CaRuO4 (P-1) was studied in r²SCAN, where its bulk elastic modulus equals 84 GPa. ErWC2 (Pnma) was studied in r²SCAN, where its bulk elastic modulus equals 224 GPa. Within r²SCAN+rVV10, ordered GaTe0.25Se0.75 (Cm) is found to have a bulk elastic modulus of 29 GPa. Sc2V2O7 (C2/m) was studied in r²SCAN+U, where its bulk elastic modulus equals 153 GPa. Within r²SCAN+rVV10, columbite-type MgNb2O6 is found to have a bulk elastic modulus of 154 GPa. Within r²SCAN+rVV10, YRh2Si (P63/mmc) is found to have a bulk elastic modulus of 173 GPa. Within r²SCAN, NbMn2Ni9 (P4/mmm) is found to have a bulk elastic modulus of 199 GPa. Within r²SCAN+rVV10, Cu8Hg3WSi4Te8Se8 (C2) is found to have a bulk elastic modulus of 63 GPa. Er2CI2 (P-3m1) was studied in r²SCAN+D4, where its bulk elastic modulus equals 36 GPa. Within r²SCAN, SmFe2B6 (Immm) is found to have a bulk elastic modulus of 208 GPa. Within r²SCAN+rVV10, TaMo (Cmmm) is found to have a bulk elastic modulus of 240 GPa. Ti3InC4 (Pm-3m) was studied in r²SCAN, where its bulk elastic modulus equals 227 GPa. Mn3AlC (Pm-3m) was studied in r²SCAN, where its bulk elastic modulus equals 116 GPa. CdAlSbTe (Pmn21) was studied in r²SCAN+rVV10, where its bulk elastic modulus equals 48 GPa. chalcopyrite CuAlS2 (I-42d) was studied in r²SCAN+rVV10, where its bulk elastic modulus equals 91 GPa. Measurements on it find a bulk modulus of 99 GPa (300 K, X-ray diffraction under pressure). Li2TeCl6 (P-31m) was studied in r²SCAN+rVV10, where its bulk elastic modulus equals 17 GPa.